{"formula": "Ru4Mn2YSi2", "sg": "I4/mmm, tetragonal", "xc": "DFT (r2SCAN)", "maximum local magnetic moment [μB]": 3.05, "magnetization [T]": 0.00, "magnitude of the spin polarization at the Fermi level [%]": 0.0, "energy change from FM to the most stable non-FM ordering [meV per magnetic atom]": -31.4}
{"formula": "Al9Mn6Cr2Ce2", "sg": "R-3m, rhombohedral", "xc": "DFT (r2SCAN)", "maximum local magnetic moment [μB]": 3.48, "magnetization [T]": 0.67, "magnitude of the spin polarization at the Fermi level [%]": 57}
{"formula": "Sr2CoRuO6", "sg": "C2/m", "xc": "r2SCAN+U", "maximum local magnetic moment [μB]": 2.92, "magnetization [T]": 0.00, "energy change from FM to the most stable non-FM ordering [meV per magnetic atom]": -66}
{"formula": "CrLaSe3", "sg": "Cmcm, orthorhombic", "xc": "DFT (r2SCAN)", "maximum local magnetic moment [μB]": 2.94, "magnetization [T]": 0.30, "energy change from FM to the most stable non-FM ordering [meV per magnetic atom]": 2.7}
{"formula": "MnCr2S4", "sg": "C2/m", "xc": "DFT (r2SCAN)", "maximum local magnetic moment [μB]": 4.22, "magnetization [T]": 0.00, "energy change from FM to the most stable non-FM ordering [meV per magnetic atom]": -3, "lab value": "MnCr2S4 (Fd-3m): ordered moment 4.7 μB (powder, for Mn, 4.2 K, neutron diffraction); MnCr2S4 (spinel, Fd-3m): saturation moment per atom 0.186 μB (low temperature, canted Mn sublattice)"}
{"formula": "K4FeC5N5", "sg": "Cm, monoclinic", "xc": "DFT (r2SCAN)", "remark": "the magnetic order is undecided", "maximum local magnetic moment [μB]": 2.56, "magnetization [T]": 0.11, "energy change from FM to the most stable non-FM ordering [meV per magnetic atom]": 0.0}
{"formula": "Al3FeGd2", "sg": "R-3m, rhombohedral", "xc": "DFT (r2SCAN)", "maximum local magnetic moment [μB]": 7.37, "magnetization [T]": 1.25, "magnitude of the spin polarization at the Fermi level [%]": 43, "energy change from FM to the most stable non-FM ordering [meV per magnetic atom]": -49}
{"formula": "Os2ScO6", "sg": "P21/c, monoclinic", "xc": "DFT (r2SCAN)", "maximum local magnetic moment [μB]": 0.46, "magnetization [T]": 0.00, "magnitude of the spin polarization at the Fermi level [%]": 0.0, "energy change from FM to the most stable non-FM ordering [meV per magnetic atom]": -10.2}
{"formula": "Co3UB2", "sg": "P6/mmm, hexagonal", "xc": "DFT (r2SCAN)", "maximum local magnetic moment [μB]": 1.69, "magnetization [T]": 0.30, "magnitude of the spin polarization at the Fermi level [%]": 17, "energy change from FM to the most stable non-FM ordering [meV per magnetic atom]": 32}
{"formula": "Cs2NaEuBr6", "sg": "Fm-3m", "xc": "r2SCAN+rVV10", "remark": "the magnetic order is undecided", "maximum local magnetic moment [μB]": 6.23, "magnetization [T]": 0.00, "energy change from FM to the most stable non-FM ordering [meV per magnetic atom]": -1}
{"formula": "FeYC", "sg": "P42/mmc, tetragonal", "xc": "DFT (r2SCAN)", "maximum local magnetic moment [μB]": 2.01, "magnetization [T]": 0.00, "magnitude of the spin polarization at the Fermi level [%]": 0.0, "energy change from FM to the most stable non-FM ordering [meV per magnetic atom]": -191.8}
{"formula": "Ta3GdO2N4", "sg": "Amm2, orthorhombic", "xc": "DFT-PBE", "maximum local magnetic moment [μB]": 6.77, "magnetization [T]": 0.46, "magnitude of the spin polarization at the Fermi level [%]": 26, "energy change from FM to the most stable non-FM ordering [meV per magnetic atom]": 38}
{"formula": "W2CCl2", "sg": "P-3m1, trigonal", "xc": "r2SCAN+rVV10", "maximum local magnetic moment [μB]": 0.40, "magnetization [T]": 0.00, "energy change from FM to the most stable non-FM ordering [meV per magnetic atom]": -11}
{"formula": "MnLi2H4", "sg": "I4/mmm, tetragonal", "xc": "DFT (r2SCAN)", "maximum local magnetic moment [μB]": 3.49, "magnetization [T]": 0.00, "energy change from FM to the most stable non-FM ordering [meV per magnetic atom]": -198.9}
{"formula": "Np2F9", "sg": "P422, tetragonal", "xc": "DFT (r2SCAN)", "maximum local magnetic moment [μB]": 2.62, "magnetization [T]": 0.44, "energy change from FM to the most stable non-FM ordering [meV per magnetic atom]": 3.4}
{"formula": "WCrO4", "sg": "P-1, triclinic", "xc": "DFT-PBE", "maximum local magnetic moment [μB]": 2.23, "magnetization [T]": 0.00, "energy change from FM to the most stable non-FM ordering [meV per magnetic atom]": -71}
{"formula": "CoFe3ZrP2", "sg": "Amm2, orthorhombic", "xc": "DFT (r2SCAN)", "maximum local magnetic moment [μB]": 2.58, "magnetization [T]": 1.09, "magnitude of the spin polarization at the Fermi level [%]": 28, "energy change from FM to the most stable non-FM ordering [meV per magnetic atom]": 37}
{"formula": "GaNiEu", "sg": "Pnma, orthorhombic", "xc": "DFT (r2SCAN)", "maximum local magnetic moment [μB]": 6.71, "magnetization [T]": 0.00, "magnitude of the spin polarization at the Fermi level [%]": 0.0, "energy change from FM to the most stable non-FM ordering [meV per magnetic atom]": -3}
{"formula": "FeVO4", "sg": "P3121", "xc": "DFT (r2SCAN)", "maximum local magnetic moment [μB]": 3.65, "magnetization [T]": 0.00, "energy change from FM to the most stable non-FM ordering [meV per magnetic atom]": -33, "lab value": "FeVO4 (P-1): ordered moment 4.51 μB (for Fe, the largest of three sites, along the ellipse's major axis, at 2 K, by neutron diffraction)"}
{"formula": "C15 Fe2Zr", "sg": "Fd-3m, cubic", "xc": "DFT-PBE", "maximum local magnetic moment [μB]": 1.89, "magnetization [T]": 0.82, "magnitude of the spin polarization at the Fermi level [%]": 10, "energy change from FM to the most stable non-FM ordering [meV per magnetic atom]": 75, "lab value": "ordered moment 2.11 μB (single crystal, for Fe, 4.2 K, polarized and unpolarized neutron diffraction), saturation moment per atom 1.03 μB (MgCu2 type)"}
{"formula": "cerium hexaboride", "sg": "Pm-3m, cubic", "xc": "DFT-PBE", "maximum local magnetic moment [μB]": 0.72, "magnetization [T]": 0.00, "magnitude of the spin polarization at the Fermi level [%]": 0.0, "energy change from FM to the most stable non-FM ordering [meV per magnetic atom]": -5, "lab value": "ordered moment 0.7 μB (CaB6 type, for Ce, 1.3 K)"}
{"formula": "YbP2O4Cl", "sg": "Imma, orthorhombic", "xc": "DFT (r2SCAN)", "remark": "the magnetic order is undecided", "maximum local magnetic moment [μB]": 0.88, "magnetization [T]": 0.06, "magnitude of the spin polarization at the Fermi level [%]": 79, "energy change from FM to the most stable non-FM ordering [meV per magnetic atom]": 1}
{"formula": "Pt5FeLi4", "sg": "P-6m2, hexagonal", "xc": "DFT (r2SCAN)", "remark": "the magnetic order is undecided", "maximum local magnetic moment [μB]": 3.21, "magnetization [T]": 0.00, "magnitude of the spin polarization at the Fermi level [%]": 0.0, "energy change from FM to the most stable non-FM ordering [meV per magnetic atom]": 0.0}
{"formula": "Co9PrSi2", "sg": "I41/amd, tetragonal", "xc": "DFT (r2SCAN)", "remark": "4f moments left out", "maximum local magnetic moment [μB]": 1.61, "magnetization [T]": 0.99, "magnitude of the spin polarization at the Fermi level [%]": 27, "energy change from FM to the most stable non-FM ordering [meV per magnetic atom]": 38}
{"formula": "cobalt tetrafluoride", "sg": "R-3, rhombohedral", "xc": "r2SCAN+U", "maximum local magnetic moment [μB]": 2.30, "magnetization [T]": 0.54, "energy change from FM to the most stable non-FM ordering [meV per magnetic atom]": 8}
{"formula": "NiMnSb", "sg": "P63/mmc, hexagonal", "xc": "DFT (r2SCAN)", "maximum local magnetic moment [μB]": 3.81, "magnetization [T]": 0.95, "magnitude of the spin polarization at the Fermi level [%]": 37, "energy change from FM to the most stable non-FM ordering [meV per magnetic atom]": 5, "lab value": "NiMnSb (F-43m): ordered moment 3.85 μB (for Mn, XMCD sum rules); NiMnSb (Heusler, F-43m): saturation magnetisation 0.892 T"}
{"formula": "CuGd", "sg": "Pm-3m, cubic", "xc": "DFT-PBE", "maximum local magnetic moment [μB]": 7.03, "magnetization [T]": 0.00, "magnitude of the spin polarization at the Fermi level [%]": 0.0, "energy change from FM to the most stable non-FM ordering [meV per magnetic atom]": -24}
{"formula": "FeSi-type chromium monogermanide", "xc": "DFT-PBE", "maximum local magnetic moment [μB]": 1.52, "magnetization [T]": 0.00, "magnitude of the spin polarization at the Fermi level [%]": 0.0, "energy change from FM to the most stable non-FM ordering [meV per magnetic atom]": -3}
{"formula": "Al7Cu8Ce2Li2", "sg": "C2/m, monoclinic", "xc": "DFT-PBE", "maximum local magnetic moment [μB]": 0.51, "magnetization [T]": 0.00, "magnitude of the spin polarization at the Fermi level [%]": 0.0, "energy change from FM to the most stable non-FM ordering [meV per magnetic atom]": -1}
{"formula": "Cs2AgCuF6", "sg": "I4/mmm", "xc": "DFT (r2SCAN)", "maximum local magnetic moment [μB]": 1.08, "magnetization [T]": 0.00}
{"formula": "HfCoBi2O6", "sg": "P21/c, monoclinic", "xc": "DFT (r2SCAN)", "maximum local magnetic moment [μB]": 2.59, "magnetization [T]": 0.00, "energy change from FM to the most stable non-FM ordering [meV per magnetic atom]": -2}
{"formula": "CaMn2Si2", "sg": "I4/mmm", "xc": "DFT (r2SCAN)", "maximum local magnetic moment [μB]": 3.47, "magnetization [T]": 0.00, "magnitude of the spin polarization at the Fermi level [%]": 0.0, "energy change from FM to the most stable non-FM ordering [meV per magnetic atom]": -191.3}